compound  symmetry  case  functional  volume per atom [A^3/atom]  lab value
orthorhombic In$_{5}$PS$_{4}$Cl$_{2}$  Amm2  -  GGA-PBE  30.1  -
rhombohedral Y$_{2}$In$_{5}$N$_{7}$  R$\bar{3}$m  -  GGA-PBEsol  13.0  -
orthorhombic PbZnHgTe$_{3}$  Imm2  -  r²SCAN  36.6  -
Mg3Zn2O5  R-3m  -  PET-OMAD-S+D3(BJ) (machine-learned potential)  9.3  -
rock-salt InN  -  -  GGA-PBEsol  12.5  InN (P63mc): volume 15.39 Å³/atom (diffraction)
trigonal YAl$_{2}$Si$_{2}$  P$\bar{3}$m1  at 8 GPa  r²SCAN  18.5  YAl2Si2 (P-3m1) at ambient pressure: volume 20.06 Å³/atom (diffraction)
cubic SrSeO$_{4}$  F$\bar{4}$3m  -  GGA-PBE  18.2  SrSeO4 (P21/c): volume 14.52 Å³/atom (diffraction)
triclinic NaHZnP$_{2}$O$_{7}$  P$\bar{1}$  -  SevenNet-l3i5 (machine-learned potential)  11.3  volume 10.75 Å³/atom (diffraction)
cubic ordered CuI$_{0.25}$Cl$_{0.75}$  P$\bar{4}$3m  -  optB88-vdW  21.6  -
cubic Li$_{2}$AgSn  Fm$\bar{3}$m  -  GGA-PBEsol  16.6  volume 17.68 Å³/atom (diffraction)
orthorhombic Nb$_{2}$V$_{2}$CN$_{3}$  Imm2  -1.5% uniaxial deformation along [001]  PET-MAD-S 1.6 (machine-learned potential)  9.8  -
monoclinic HfVN$_{2}$F$_{2}$  Pm  -  PET-OMat-S (machine-learned potential)  12.3  -
trigonal La$_{2}$NAs  P3m1  -  PET-OMat-S (machine-learned potential)  29.5  -
tetragonal ordered AlP$_{0.5}$Sb$_{0.5}$  P$\bar{4}$m2  -  r²SCAN  24.7  -
trigonal SnGe$_{2}$SeTe$_{2}$  P3m1  -  r²SCAN  27.9  -
rock-salt HfN  Fm-3m  -  SCAN  11.3  volume 11.53 Å³/atom (diffraction)
trigonal Ag$_{2}$BiGaO$_{4}$  P$\bar{3}$m1  -  MACE-MPA-0 (machine-learned potential)  15.5  -
monoclinic CsSc$_{3}$Au$_{2}$Te$_{6}$  C2/m  -1.5% uniaxial deformation along [010]  DFT-LDA  28.6  -
trigonal ordered Mg$_{0.5}$Hg$_{0.5}$Se  P3m1  -  WC  28.3  -
MgZnSe2  Cm  -  GGA-PBEsol  24.3  -
orthorhombic ordered Ge$_{0.25}$Si$_{0.75}$O$_{2}$  Immm  -1.5% biaxial strain parallel to (010)  PET-OMat-S (machine-learned potential)  8.2  -
tetragonal CaNi$_{2}$As$_{2}$  I4/mmm  -  GGA-PBEsol  16.0  -
Hf2Zr3O10  R-3m  +1% biaxial strain in the (0001) plane  SevenNet-l3i5 (machine-learned potential)  11.3  -
Ti3Mo3Al2C4  P3m1  +2% biaxial strain in the (10-10) plane  PET-OMat-S (machine-learned potential)  12.9  -